First-principles data

full-Heusler NbFe2Al (space group Fm-3m), -1% biaxial strain in the (110) plane / PBEsol / atomic volume 12.3 Å3/atom
As4 Cd1 Ga4 Se1 (space group R3m) / PBEsol / lowest optical phonon frequency at Γ (imaginary shown as negative) 33.38 cm⁻¹
N1 Ti1, biaxial ε_∥ = +2.4%, (111) plane / LAK / DOS within ~0.2 eV of E_F 0.448 states/eV per atom / mean Fermi speed 6.697 10⁵ m/s / strain energy 20.67 meV atom⁻¹ / average in-plane stress (σ_xx + σ_yy)/2 (tensile > 0) 12.93 GPa
Ca2 Cs4 S1 Te3 (space group Cm) / DD-r²SCANH / calculated VBM–CBM gap 3.95 eV
C5 Ti6 (space group C2/m) / PBEsol (remark: without LO-TO splitting) / highest optical phonon frequency at Γ 720 cm⁻¹
Si2 Sr1 (space group P6_3/mmc) / HSE06 (remark: doubtful: it includes the strain energy of another functional's geometry) / formation enthalpy -0.33 eV/atom [experiment: Si2 Sr1 (I41/amd): formation enthalpy -120.9 kJ/mol (298 K, Knudsen effusion mass spectrometry and weight loss)]
NbWTiO9 (space group P3m1) / r²SCAN (remark: doubtful) / mean nearest-neighbor separation 1.877 Å / length of lattice vector c 6.747 Å / mean bond length between the Ti site and its 6 nearest neighbours 1.929 Å
cubic MnZrF6 / HSE06 / magnetization M 0.62 μB per atom